{"formula": "AgCdHgBSe4", "sg": "I-4", "xc": "DFT-r2SCAN", "compression modulus [GPa]": 61}
{"formula": "Cd2SPo", "sg": "I-42d", "case": "Bi substituting for Po, 1 in 8", "xc": "DFT-r2SCAN", "net spin magnetic moment per cell [μ_B]": 0.999, "largest atomic spin magnetic moment [μ_B]": 0.253}
{"formula": "Cu1 Ni1(001) surface", "sg": "#12", "case": "4.2 Å film", "xc": "vdW-DF-cx", "workfunction [eV]": 4.65}
{"formula": "Pd1 Sn2 Sr1 Zn1", "case": "thin (100)-oriented layer, about 9 Å thick (on the ordered crystal's own axes), with Au for the outermost Pd", "xc": "DFT (LDA)", "workfunction [eV]": 3.88}
{"formula": "As3 In5 S3", "sg": "#6", "case": "point defect Cd(In) (next to 4 As), 1 in 15", "xc": "SevenNet-0 (machine-learned potential)", "ΔE_sub [eV]": 0.10}
{"formula": "Ag1 Mo1 Zr6", "sg": "#12", "xc": "r²SCAN+SOC", "density of states within about 0.2 eV of the Fermi energy [states/eV per atom]": 0.999}
{"formula": "zircon-type LuVO4", "sg": "I41/amd", "xc": "DFT (LDA)", "calculated max. energy gap near E_F [eV]": 2.919, "calculated HOMO-LUMO gap [eV]": 2.919, "experiment": "band gap = 3.87 eV (luminescence excitation spectra)"}
{"formula": "La2PdRh", "sg": "Pm", "xc": "DFT-HSE06", "atomic volume [Å3/atom]": 24.6}
{"formula": "PdNiGe", "sg": "P-62m", "xc": "MACE-MPA-0 (machine-learned potential)", "elastic stiffness c44 [GPa]": 62.34, "Poisson's ratio (Hill)": 0.355, "v_L (polycrystal) [km/s]": 4.803, "transverse sound velocity v_t of the polycrystalline aggregate [km/s]": 2.279, "Debye temperature derived from elastic moduli [K]": 318.8}
{"formula": "Bi1 Ti2(100) surface", "sg": "#139", "case": "6.1 Å film", "xc": "DFT-HSE06", "calculated E_gap [eV]": 0.00}
{"formula": "H1 Na2 P1 Zn1", "sg": "#11", "xc": "PET-MAD-S 1.6 (machine-learned potential)", "atomic volume [Å3/atom]": 16.9}
{"formula": "BaIn2Te4", "sg": "I422", "case": "(100) surface, 8.5 Å film", "xc": "r²SCAN+D3(BJ)-ATM", "surface formation energy [J/m^2]": 0.28}
{"formula": "Mn1 Ru1 Sc1 Si2", "sg": "#119", "xc": "PET-OMat-S (machine-learned potential)", "Hill-averaged shear modulus G_H [GPa]": 62.95, "Hill-averaged Young's modulus [GPa]": 165.2, "Poisson's ratio (Hill)": 0.312, "v_L (polycrystal) [km/s]": 6.451, "transverse sound velocity v_t of the polycrystalline aggregate [km/s]": 3.372, "Debye temperature derived from elastic moduli [K]": 451.2}
{"formula": "Cu1 Rh3 Sc4", "sg": "#123", "xc": "r²SCAN+SOC", "density of states within about 0.4 eV of the Fermi energy [states/eV per atom]": 0.451}
{"formula": "Mo1 Ti1", "sg": "#59", "case": "neutral point defect V(Mo) (8-fold site), 32-atom cell", "xc": "DFT-r2SCAN", "average outward displacement of the defect's nearest neighbors [Å]": -0.065, "largest atomic shift in the host crystal [Å]": 0.165}
{"formula": "Ge2 Si3 Sn1", "sg": "#1", "case": "neutral point defect V(Ge) (next to 2 Ge and 2 Si), 48-atom cell, from the pure elements", "xc": "vdW-DF3-opt2", "remark": "doubtful: it includes the strain energy of another functional's geometry", "formation energy E_f [eV]": 0.94}